First-principles data

We ran LDA on zinc(II) selenide (ZnSe) [P42/mnm] and found that its average volume per atom is 23.0 Å³/atom. In experiments on ZnSe (F-43m), the volume is 22.76 Å³/atom (diffraction).

We ran SOGGA on TaW3Nb2 [Cmm2] (on the lattice of TaW3Mo2) and found that its theoretical VBM–CBM gap is 0.00 eV.

We ran HSE06 on the Mg-Cu-Zn compound Mg6CuZn [I4/mmm] (remark: doubtful: it includes the strain energy of another functional's geometry) and found that its formation energy is -0.02 eV/atom.

When Na2AgI3 (sodium silver iodide) [Immm] is calculated with rMGGAC (remark: doubtful), the average electron effective mass is 0.68 mₑ.

We ran HSE06 on SrCaAsBr [R3m] and found that its theoretical direct gap Eg,dir is 2.158 eV and its directionally averaged hole effective mass (harmonic mean) is 0.614 mₑ.

When the Rh-Co compound RhCo4 [R-3m] is calculated with HSE06, the average volume per atom is 12.2 Å³/atom.

When Mg3Cd3Se2Te4 [P3m1] is calculated with r2SCAN, the lowest ω_opt(Γ) (< 0 if imaginary) is 20.80 cm⁻¹, the ε∞ (isotropic average) is 5.851 and the long-wavelength index of refraction (isotropic average) is 2.419.

When ScGaAl2N4 (scandium gallium aluminum nitride) [R3m] (+0.75% biaxial strain parallel to (0001)) is calculated with SOGGA, the elastic strain energy is 1.482 meV atom⁻¹ and the average in-plane stress (tensile positive) is 2.869 GPa.

We ran r2SCAN on the Ti-Ag-Sn compound TiAgSn [F-43m] (in the ScAgSn lattice) and found that its average DOS within approximately ±0.2 eV of the Fermi level is 1.437 states/eV per atom, its Fermi velocity averaged over the Fermi surface is 0.992 10⁵ m/s, its spin polarization ratio near the Fermi energy is 90.16 % and its largest on-site spin moment is 0.952 μB.

When TiSn2S6 (titanium tin sulfide) [C2/m] is calculated with HSE06+D3(BJ) (remark: doubtful), the average electron effective mass is 0.75 mₑ.

When YScN2 [C2/m] is calculated with r2SCAN (remark: doubtful), the average electron effective mass is 0.23 mₑ.

When YScIn2N4 (yttrium scandium indium nitride) [Pmm2] (uniaxial [001] strain of -3%) is calculated with HSE06, the theoretical direct gap Eg,dir is 2.962 eV.

When Zn6TiO8 (zinc titanium oxide) [Fm-3m] (uniaxial [111] strain of -1.5%) is calculated with r2SCAN, the lowest ω_opt(Γ) (< 0 if imaginary) is 62.73 cm⁻¹, the ε∞ (isotropic average) is 4.702, the long-wavelength index of refraction (isotropic average) is 2.168 and the optical birefringence (extraordinary minus ordinary) is -0.016.

When Sr2Mg2PdPtSi4 [C222] (+2.25% biaxial strain parallel to (100), zero out-of-plane strain) is calculated with PET-OMat-S (machine-learned potential) (remark: without LO-TO splitting), the highest phonon wavenumber at q = 0 (without LO–TO splitting) is 345 cm⁻¹.

We ran PBEsol on MgLaAgP2 (magnesium lanthanum silver phosphide) [P3m1] and found that its directionally averaged hole effective mass (harmonic mean) is 0.349 mₑ, its modulus of rigidity (Hill average) is 45.85 GPa, its Young's modulus (Voigt–Reuss–Hill average) is 115.5 GPa, its second-order elastic constant C11 is 149.3 GPa and its second-order elastic constant C12 is 45.74 GPa.

We ran r2SCAN on the Fe-Ir compound FeIr3 [P4/mmm] (+1.2% biaxial strain parallel to (110)) and found that its average DOS within approximately ±0.4 eV of the Fermi level is 0.937 states/eV per atom, its highest zone-center phonon frequency of the computed cell is 214.7 cm⁻¹, its largest on-site spin moment is 3.258 μB, its elastic strain energy is 7.688 meV atom⁻¹ and its average in-plane stress (tensile positive) is 7.217 GPa.

We ran HSE06 on CdZn3Se2Te2 [Cm] (+3.6% biaxial strain parallel to (001), zero out-of-plane strain) and found that its theoretical direct gap Eg,dir is 1.251 eV, its elastic strain energy is 23.56 meV atom⁻¹ and its average in-plane stress (tensile positive) is 3.529 GPa.

We ran HISS on CuPdSn8 [C222] and found that its theoretical VBM–CBM gap is 0.00 eV.

We ran PBEsol on PbLaAuSeTe2 [Cmcm] (remark: without LO-TO splitting) and found that its highest phonon wavenumber at q = 0 (without LO–TO splitting) is 155 cm⁻¹.

When ZrWS4 (zirconium tungsten sulfide) [P-6m2] is calculated with BEEF-vdW, the average volume per atom is 21.6 Å³/atom.

We ran LDA on manganese aluminum germanide (MnAlGe) [I4mm] and found that its theoretical direct gap Eg,dir is 0.605 eV.

We ran MACE-MPA-0 (machine-learned potential) on MgAl3O (magnesium aluminum oxide) [Pm-3m] and found that its formation energy is -0.71 eV/atom.

We ran r²SCAN+D3(BJ) on Ge3C [C2/m] (remark: doubtful: it includes the strain energy of another functional's geometry) and found that its formation energy is 0.40 eV/atom.

We ran r2SCAN on the Mg-Pt-Ag compound Mg6PtAg [I4/mmm] and found that its crystal density is 4.853 g/cm^3, its mean nearest-neighbor separation is 2.844 Å, its cell parameter a is 4.720 Å, its unit cell dimension c is 13.79 Å and its average of the 8 shortest interatomic distances from the Pt site is 2.783 Å.

When Hf2PtSSe5 [P3m1] (at 4 GPa) is calculated with r²SCAN+rVV10 (remark: without LO-TO splitting), the highest phonon wavenumber at q = 0 (without LO–TO splitting) is 333 cm⁻¹.

We ran PBEsol on CrCu2ScN (chromium copper scandium nitride) [P4/mmm] and found that its formation energy is 0.08 eV/atom.

When B19 VPt [Pmma] (+1.6% uniaxial strain along [010], other dimensions held) is calculated with MGGAC, the average DOS within approximately ±0.2 eV of the Fermi level is 1.046 states/eV per atom and the Fermi velocity averaged over the Fermi surface is 3.136 10⁵ m/s.

When FeRhPt4 [Amm2] is calculated with HSE06, the theoretical VBM–CBM gap is 0.00 eV.

We ran HSE06 on the Mg-Rh-Cu compound Mg3Rh2Cu [P4/mmm] and found that its average volume per atom is 15.0 Å³/atom.

We ran LDA on the Ag-Al compound Ag8Al [I4/mmm] (-1.5% biaxial strain parallel to (110)) and found that its average DOS within approximately ±0.2 eV of the Fermi level is 0.282 states/eV per atom.

When SnGe6Si [I-4] is calculated with LDA, the average volume per atom is 23.2 Å³/atom.

When Ni2Ga2Al [P-3m1] (+0.5% biaxial strain in the (0001) plane) is calculated with r2SCAN (remark: without LO-TO splitting), the highest phonon wavenumber at q = 0 (without LO–TO splitting) is 353 cm⁻¹.